## magnesium metatitanate (MgTiO3) (R3m, #160)
MACE-MPA-0 (machine-learned potential) results
formation energy per atom: -2.79 eV per atom
experimental value: MgTiO3 (R-3): formation enthalpy = -1570 kJ/mol (298 K, Kubaschewski's thermochemical tables)

## BaSrHf2O6 (P4/mmm, #123), lattice fixed to that of BaSrTi2O6
RPBE results
calculated direct band gap: 3.996 eV

## In4GaP3Sb2 (R3m, #160), +1.5% equibiaxial strain in (0001)
GGA-PBEsol results
cell parameter a: 4.335 Å
length of lattice vector c: 52.42 Å
D_calc: 5.054 g/cm³
mean nearest-neighbor separation: 2.586 Å
shortest Sb–X distance (X in the first shell): 2.645 Å
longest center-to-vertex distance in the Sb coordination polyhedron: 2.814 Å

## Cs4Rb2Co2O5 (C2/m)
r²SCAN results
net magnetization: 0.00 μB/atom

## Zr3Te2S (R32), +1.6% biaxial strain in the (0001) plane
GGA-PBE results
strain-induced change in total energy: 4.627 meV per atom
avg. in-plane stress (+ = tension): 2.264 GPa

## nickel monoaluminide (NiAl) (R-3m, #166), +1.6% strain along [1-100], no Poisson relaxation
MEAM (force field) results
strain-induced change in total energy: 1.861 meV per atom
uniaxial stress σ (positive in tension): 2.829 GPa

## Al3O4 (Imma, #74), at p = 1.5 GPa
r²SCAN results
electronic density of states near the Fermi level (within about 0.4 eV): 0.172 states/eV per atom

## ordered Mg0.75Zn0.25Te (P-43m, #215), +2% equibiaxial strain in (111)
GGA-PBE results
cell parameter a: 6.484 Å
D_calc: 3.955 g/cm³
mean nearest-neighbor separation: 2.757 Å
shortest Mg–X distance (X in the first shell): 2.815 Å
longest center-to-vertex distance in the Mg coordination polyhedron: 2.844 Å
lattice strain Δd/d0 of the (111) planes: -1.472 %

## VNbO4 (Cm, #8)
GGA-PBEsol results
electronic density of states near the Fermi level (within about 0.4 eV): 0.317 states/eV per atom
spin polarization around the Fermi energy: 52.32 %
maximum local spin moment: 1.570 μB

## ordered Cd0.5Hg0.5S (P-4m2, #115), +2% axial strain in the [110] direction
PBE0@PBE results
calculated direct band gap: 1.830 eV

## HfSc3 (P-6m2, #187)
GGA-PBEsol results
electronic density of states near the Fermi level (within about 0.2 eV): 1.766 states/eV per atom
average vF: 2.112 10⁵ m/s

## GeBi3SbTe7 (P3m1, #156), +2.4% equibiaxial strain in (0001)
HSE06@PBE results
calculated energy gap: 0.62 eV

## AgZn (P-6m2, #187)
WC results
electronic density of states near the Fermi level (within about 0.2 eV): 0.302 states/eV per atom
average vF: 11.59 10⁵ m/s

## MgRh6P4 (P-6m2), +1% biaxial strain in the (0001) plane
r²SCAN results
electronic density of states near the Fermi level (within about 0.4 eV): 0.431 states/eV per atom
strain-induced change in total energy: 2.443 meV per atom
avg. in-plane stress (+ = tension): 2.884 GPa

## rubidium germanium iodide (RbGeI3) (Pm-3m, #221)
HSE results
calculated energy gap: 0.83 eV

## LaMnAu2 (P4/mmm), +2% biaxial strain in the (001) plane
r²SCAN results
electronic density of states near the Fermi level (within about 0.2 eV): 0.617 states/eV per atom
average vF: 4.733 10⁵ m/s
spin polarization around the Fermi energy: -27.15 %
maximum local spin moment: 4.171 μB

## SrFeCO2 (P4/mmm, #123)
GGA-PBE results
remark: without LO-TO splitting
top zone-centre optical mode: 499 cm⁻¹

## orthorhombic perovskite lanthanum chromium oxide, lattice fixed to that of YCrO3
AM05 results
net magnetization: 0.60 μB/atom

## ordered InTe0.5S0.5 (Fdd2, #43)
HSE06@PBE results
calculated energy gap: 1.46 eV

## Ge2SbInS5 (P3m1, #156)
HSE results
calculated energy gap: 0.17 eV

## GaAl3B2P6 (Cm, #8)
GGA-PBE results
calculated direct band gap: 0.708 eV

## zinc aluminate (ZnAl2O4), two-dimensional structure
HSE06@PBE results
IP: 6.21 eV

## TaMo3 (R-3m, #166)
GGA-PBEsol results
D_calc: 12.28 g/cm³
mean nearest-neighbor separation: 2.736 Å
cell parameter a: 8.928 Å
length of lattice vector c: 2.755 Å
average nearest-neighbor distance at the 8-coordinate Ta site: 2.741 Å

## Cd5S4Te (R3m)
Stillinger-Weber (force field) results
second-order elastic constant C44: 32.24 GPa
Poisson's ratio νH in the Hill approximation: 0.251
isotropic aggregate VP: 4.505 km/s
polycrystalline transverse sound velocity: 2.599 km/s
Debye temperature ΘD from the average sound velocity: 288.3 K

## W5GeSi9 (Fmm2)
GGA-PBE results
cell parameter a: 4.586 Å
unit cell dimension b: 22.92 Å
length of lattice vector c: 7.907 Å
D_calc: 9.947 g/cm³
mean nearest-neighbor separation: 2.613 Å
shortest W–X distance (X in the first shell): 2.608 Å

## CoNiCu2 (Imm2), -1.5% uniaxial strain along [001]
GGA-PBEsol results
longest center-to-vertex distance in the Ni coordination polyhedron: 2.520 Å
mean transverse strain ε_trans: 0.500 %

## ordered GaP0.5As0.5 (Pmc21, #26), +3.6% axial strain in the [010] direction
HSE06@PBE results
calculated direct band gap: 1.221 eV
experimental value: GaP0.5As0.5 (alloy, F-43m): smallest direct gap = 2.04 eV (polycrystal, 1e+17 carriers per cm³, 300 K, electroreflectance)

## Y3NbO7 (Cmcm, #63)
GGA-PBE results
cell volume per atom: 13.3 Å^3/atom

## CrTaTe4 (P2/m, #10)
DFT-LDA results
electronic density of states near the Fermi level (within about 0.2 eV): 0.456 states/eV per atom
spin polarization around the Fermi energy: -2.12 %
maximum local spin moment: 2.449 μB

## NaLaTa2O7 (P4/mmm, #123)
GGA-PBE results
remark: doubtful: it includes the strain energy of another functional's geometry
formation energy per atom: -2.93 eV per atom

## Zr2Ni (I4/mcm, #140), at p = 2 GPa
GGA-PBEsol results
cell volume per atom: 17.4 Å^3/atom
experimental value: Zr2Ni (I4/mcm) at ambient pressure: volume = 18.47 Å³/atom (diffraction)

## Mn2CoNi (P4/mmm)
TPSS results
formation energy per atom: -0.06 eV per atom